Measurements on Rb2O (Fm-3m) find a volume of 25.52 Å³/atom (diffraction). According to SevenNet-0 (machine-learned potential), antifluorite rubidium monoxide has a volume of 27 Å3/atom.
At the rev-vdW-DF2 level, NbMoSe₄ (P3̄m1) (under uniaxial strain of +0.75% in the [112̄0] direction) shows a volume of 21 Å3/atom.
As measured, unstrained TaS2 (Fmm2) has a volume of 35.06 Å³/atom (diffraction). According to rev-vdW-DF2, tantalum(IV) sulfide (R3̄m) (under uniaxial strain of -3% in the [112̄0] direction) has a volume of 19 Å3/atom.
According to SG4, CdHg₃Zn₃Te₇ (R3m) ((0001)-plane biaxial strain: +1.2%) has a volume of 32 Å3/atom.